Calculated properties

Q: What does r2SCAN give for Pb substituting for Rh in B2 RhAl (space group Pm-3m) (1 in 16)?
A: The density of states within about 0.4 eV of the Fermi level is 0.388 states/eV per atom.

Q: What does DD-r2SCANH give for C substituting for N in Sr4N2HBr (space group R-3m) (1 in 8)?
A: The calculated gap between filled and empty levels is 2.006 eV, the net spin moment of the cell is 1 μB and the largest spin moment on one atom is 0.654 μB.

Task: estimate the PET-OMAD-S (machine-learned potential) result for the monoclinic PtSbAs(0 1 0) surface (space group P2$_{1}$/c, #14) (9.4 Å thin film).
Answer: surface energy 1.00 J/m2

Q: What does HSE06 give for NaCl-type MgSe?
A: The calculated band gap is 2.66 eV.
Experiment gives MgSe (zincblende, F-43m) a band gap of 4.0 eV.

Q: What does HSE06 give for a W substitutional on Ti (site 1 of 2) in h-BaTiO$_{3}$ (1 of 6 replaced) (remark: doubtful: it includes the strain energy of another functional's geometry)?
A: The substitution energy is 4.67 eV.

Q: What does PBEsol give for the tetragonal CaCo$_{2}$BP(1 0 0) surface (space group I4mm, #107) (3.6 Å thin film)?
A: The work function is 3.43 eV.

Task: estimate the HSE06 result for the tetragonal WCo$_{5}$Al$_{4}$(1 1 0) surface (space group P4/mmm, #123) (7.8 Å thin film).
Answer: work function 4.69 eV

Q: What does DD-RSH-CAM give for trigonal Ca$_{2}$MgO$_{3}$ (space group P$\bar{3}$m1, #164)?
A: The calculated widest gap near the Fermi level is 7.585 eV and the calculated gap between filled and empty levels is 7.585 eV.

Q: What does HSEsol give for an ultrathin sheet of orthorhombic MoSSe (space group Pmma, #51) (1L nanosheet)?
A: The calculated band gap is 2.11 eV.
In the lab, MoSSe (Janus 1H monolayer, P3m1) shows an optical gap of 1.75 eV (monolayer, 77 K, photoluminescence).

Task: estimate the PET-OMAD-S (machine-learned potential) result for a B substitutional on Ga in tetragonal In$_{2}$GaAlSb$_{4}$ (space group P$\bar{4}$m2, #115) (1 of 4 replaced).
Answer: substitution energy 1.83 eV

Task: estimate the r2SCAN+rVV10 result for an ultrathin sheet of monoclinic MnTe$_{2}$S$_{6}$ (space group C2/m, #12) (1L nanosheet).
Answer: electron affinity 5.59 eV

Task: estimate the PBEsol result for the monoclinic InGa$_{2}$AlSe$_{6}$(0 0 1) surface (space group C2/c, #15) (9.8 Å thin film).
Answer: electron affinity 4.72 eV

Q: What does r2SCAN give for a neutral Al vacancy in InGa2AlAs4 (space group I-42m) (32-atom cell, from the pure elements)?
A: The formation energy is 4.10 eV.

Task: estimate the MACE-MPA-0+D3(BJ) (machine-learned potential) result for monoclinic In$_{8}$Se$_{5}$S$_{3}$ (space group Cm, #8).
Answer: shear modulus (Hill average) 16.73 GPa, Young's modulus (Hill average) 42.71 GPa, highest zone-centre vibration of the computed cell 285.4 cm⁻¹, energy of mixing from InS and InSe in the R-3m structure 5.998 meV/atom and Poisson's ratio (Hill average) 0.277

Task: estimate the r2SCAN+rVV10 result for a neutral Ni-on-P antisite in trigonal ScNi$_{2}$P$_{2}$ (space group P$\bar{3}$m1, #164) (30 atoms per supercell, pure elements as reference).
Answer: formation energy 3.22 eV

Q: What does SevenNet-0 (machine-learned potential) give for Mg12Zn2In3Ga (space group P-6)?
A: The transverse speed of sound in a polycrystal is 1.652 km/s and the elastic Debye temperature is 199.5 K.